When LiMgZnTa2N5 (Cc) is calculated with r²SCAN, the volume is 13 A^3/atom.

When ZnTaN2 (Cmcm) is calculated with r²SCAN, the net magnetic moment μ is 0.0 μB per atom.

When HfTiMnNiSi2 (P21/m) is calculated with optB88-vdW, the volume is 14 A^3/atom.

We ran HSEsol on CdIn4I6 (P4/mnc) and found that its volume is 35 A^3/atom. In the lab, it shows a volume of 36.39 Å³/atom (diffraction).